Computed values

NaCl-type SnAs / PBEsol / bulk elastic modulus: 74 GPa
MgO (space group Fm-3m) / rigid-ion Morse (force field) / bulk elastic modulus: 169 GPa; vs experiment: bulk modulus = 163 GPa (periclase, adiabatic)
Al3As2Sb (space group P3m1) / RPBE / bulk elastic modulus: 56 GPa
face-centered cubic Al / SevenNet-l3i5 (machine-learned potential) / bulk elastic modulus: 76 GPa; vs experiment: bulk modulus = 72.2 GPa (300 K)
ordered Ta0.6Nb0.4C (space group C2/m) / MACE-MPA-0 (machine-learned potential) / bulk elastic modulus: 363 GPa
B2 NiAl / PBEsol / bulk elastic modulus: 173 GPa; vs experiment: bulk modulus = 158 GPa
ZnSiPAs (space group R3m) / PET-OMat-S (machine-learned potential) / bulk elastic modulus: 68 GPa
Mg2PCl (space group P-6m2) / PBEsol / bulk elastic modulus: 51 GPa
Ga2PAs (space group P3m1) / PBEsol / bulk elastic modulus: 77 GPa
ordered Sn0.5Ge0.5 (space group P6_3/mmc) / PBEsol / bulk elastic modulus: 53 GPa
GaB3P4 (space group P-43m) / AM05 / bulk elastic modulus: 138 GPa
Rb2Cs2PBr (space group R-3m) / LDA / bulk elastic modulus: 11 GPa
GeZrN2 (space group R-3m) / SevenNet-l3i5 (machine-learned potential) / bulk elastic modulus: 186 GPa
CaLa2HfO6 (space group P2_1/c) / MACE-MPA-0 (machine-learned potential) / bulk elastic modulus: 131 GPa
YInN2 (space group I4_1/amd) / PET-OMat-S+D3(BJ) (machine-learned potential) / bulk elastic modulus: 164 GPa
Al3BP4 (space group P-43m) / r²SCAN+D4 / bulk elastic modulus: 105 GPa